First-principles data

According to r2SCAN-L, Pb substituting for Ag (next to 5 Ag and 5 Sc) in Sc2AuAg3 (space group P4mm) (1 in 12) (remark: doubtful: it includes the strain energy of another functional's geometry) has a ΔE_sub of 0.32 eV.

At the r2SCAN+D3(BJ) level, the point defect Va_V^{0} (site 2 of 2) in intermetallic V4Mo3 (space group R-3m) (supercell of 28 atoms) shows an average DOS within approximately ±0.4 eV of the Fermi level of 0.957 states/eV per atom.

At the PET-OMAD-S (machine-learned potential) level, IrGe (iridium germanide) (space group Pnma) shows a volume of 15.4 Å³ per atom. When it is measured, the volume is 15.37 Å³/atom (diffraction).

At the vdW-DF3-opt1 level, CaLaPd2As2 (calcium lanthanum palladium arsenide) (space group P-3m1) shows a theoretical band gap Eg of 0.00 eV.

According to PBEsol+DMFT, Sc2ZrTiCo4 (space group P4/mmm) has a theoretical band gap Eg of 0.00 eV.

At the SevenNet-l3i5 (machine-learned potential) level, the point defect Zr_Sc^{0} (site 1 of 2) in Sc2PbZrO6 (scandium lead zirconium oxide) (space group R3) (70-atom host supercell, chemical potentials taken from the elemental phases) shows an E_form of 0.62 eV.

According to HSE, a film, in (100) orientation, of intermetallic Fe2Co3Ni2 (around 8 Å in thickness, indices relative to the ordered structure's axes, outermost Fe exchanged for Mn) has a net magnetic moment μ of 2.10 μB per atom.

According to GGA-PBEsol, Cr2GaC (chromium gallium carbide) (space group R-3m) has a cell length a of 2.837 Å and a c-axis lattice parameter of 18.86 Å.

At the r2SCAN+D3(BJ)-ATM level, the point defect In_Zn (site 1 of 2) in ordered Cd0.25Zn0.75S (space group P-4m2) (site fraction 1/12) shows a theoretical largest energy gap near the Fermi level of 1.878 eV and a theoretical occupied-unoccupied gap of 0.000 eV. Experiment gives Cd0.25Zn0.75S (alloy, P63mc) a band gap of 3.2 eV (film, optical absorption).

According to BLYP, the point defect Pd_Rh in ZrRh3B (zirconium rhodium boride) (space group Pm-3m) (site fraction 1/24) has a theoretical occupied-unoccupied gap of 0.000 eV.

According to MACE-MPA-0 (machine-learned potential), intermetallic Rh2CoCu2Al5 (space group Amm2) has a ΔEf of -0.65 eV per atom.

At the r2SCAN+SOC level, the (110) facet of MgPtAs (magnesium platinum arsenide) (space group F-43m) (thickness t = 12.8 Å) shows an electron work function of 4.23 eV.

According to r2SCAN+rVV10, the (110) surface of CrFeSb4 (space group P2/m) (11.1 Å film) has a net magnetic moment μ of 0.94 μB per atom.

At the PET-MAD-S 1.6 (machine-learned potential) level, the point defect Vac_Ti^{0} (15-fold site) in Ti5CuSb2 (titanium copper antimonide) (space group C2/c) (32-atom host supercell, chemical potentials taken from the elemental phases) shows an E_form of 1.98 eV.

According to r²SCAN, intermetallic Sc3Ir2Sn (space group P4/mmm) has a ΔEf of -0.96 eV per atom.

At the r²SCAN level, vanadium at the Au position in L12 CuAu3 (site fraction 1/24) shows a ΔE_sub of 0.04 eV.

According to GGA-PBEsol, MgZnPb6S8 (magnesium zinc lead sulfide) (space group P-1) has a volume of 23.5 Å³ per atom.

According to r2SCAN+D3(BJ)-ATM, intermetallic ScRhPtIn (space group I-4m2) has an average DOS within approximately ±0.2 eV of the Fermi level of 0.275 states/eV per atom and a mean Fermi speed of 7.374 10⁵ m/s.

At the GGA-PBEsol level, V5S4 (space group I4/m) shows a ΔEf of -1.05 eV per atom.

According to GGA-PBEsol, MgZn2In2O6 (magnesium zinc indium oxide) (space group Cm) has a harmonic mean of the directional hole effective masses of 0.683 m0.

According to GGA-PBEsol, intermetallic AlCoNiAg (space group Pmmm) has a volume of 12.5 Å³ per atom.

According to GGA-PBEsol, RbBaRhF6 (rubidium barium rhodium fluoride) (space group F-43m) has a ⟨ε∞⟩ of 2.686, a mean long-wavelength refractive index of 1.639 and a birefringence (ne − no) of 0.000.

According to HSE, the point defect K_Sr in Sr2TiRuO6 (strontium titanium ruthenium oxide) (space group Fm-3m) (site fraction 1/8) has an average DOS within approximately ±0.4 eV of the Fermi level of 0.142 states/eV per atom, a spin polarisation in the vicinity of the Fermi level of -100 %, a total spin magnetic moment of the cell of 9 Bohr magnetons and a largest on-site spin moment of 1.425 Bohr magnetons.

At the GGA-PBEsol level, the (101) facet of Zr2Ge (zirconium germanide) (space group I4/mcm) (thickness t = 10.4 Å) shows an average DOS within approximately ±0.2 eV of the Fermi level of 0.808 states/eV per atom.